According to r2SCAN-L, NbV3C4 (Pm-3m) has a near-Fermi-level density of states (DOS, window half-width ≈ 0.2 eV) of 0.575 states/eV per atom.
At the r²SCAN level, Hf2TiRh (P4/mmm) (with the lattice vectors of Hf2MnRh) shows a near-Fermi-level density of states (DOS, window half-width ≈ 0.2 eV) of 1.084 states/eV per atom and a Fermi velocity averaged over the Fermi surface of 3.187 10⁵ m/s.
According to Hartree-Fock, BaCu2GeS4 (P3121) has a calculated direct gap Eg,dir of 9.456 eV. Measurements on it find a band gap of 2.49 eV (UV-vis diffuse reflectance).
At the GGA-PBEsol level, MgSnP2 (I-42d) shows a bulk modulus B of 61 GPa.
According to rMS-RPBEl, InGaAsBi (P3m1) has an atomic volume of 30.8 Å³/atom.
At the GGA-PBEsol level, Sr6SnPbNF (F-43m) shows an aggregate compressional wave velocity VP of 3.938 km/s, a shear sound speed (polycrystalline) of 2.455 km/s and a Debye temperature from elastic constants of 266.0 K.
At the WC level, NaKTe (F-43m) (remark: doubtful: it includes the strain energy of another functional's geometry) shows a ΔEf of -0.92 eV atom⁻¹.
At the HLE17 level, TiGeO4 (I-4m2) shows a calculated direct gap Eg,dir of 2.556 eV.
According to MN15-L, Ga2Al2Sb3As (Pmm2) has a CBM effective mass of 0.15 mₑ.
At the HISS+SOC level, CaSnSeO6 (P312) shows an atomic volume of 12.4 Å³/atom.
According to GGA-PBEsol, ordered W0.75Mo0.25N (P-6m2) has a near-Fermi-level density of states (DOS, window half-width ≈ 0.2 eV) of 0.487 states/eV per atom, an isotropic shear modulus μ (Hill approximation) of 169.8 GPa, a Young's modulus E in the Hill approximation of 445.6 GPa, a C11 of 671.3 GPa, a C12 of 205.0 GPa and a C13 of 267.2 GPa.
At the r²SCAN level, RbKSb2S4 (C2) ((001) in-plane biaxial strain of +1.6%) shows a ΔE vs. the undeformed cell of 1.487 meV/atom and a mean biaxial stress (tension positive) of 0.455 GPa.
At the PET-OMat-S (machine-learned potential) level, Ga2NSb (Pmc21) (+2.4% strain applied along the [100] axis) shows a ΔE vs. the undeformed cell of 1.632 meV/atom and an applied uniaxial stress (σ > 0 for tension) of 1.142 GPa.
According to r²SCAN, La2TlTe (Cmcm) has a density of 7.480 g/cm^3, a ⟨dNN⟩ of 3.208 Å, a unit-cell edge length a of 4.715 Å, a b of 25.13 Å, a lattice parameter c of 4.571 Å and an average Tl-site bond length (9 nearest neighbors) of 3.357 Å.
According to HSE, Cd6SeSTe4 (C2) (with the lattice vectors of Hg6SeSTe4) has a calculated Eg of 0.43 eV.
At the r²SCAN level, Sr4PoS3 (Pm-3m) shows a CBM effective mass of 0.39 mₑ.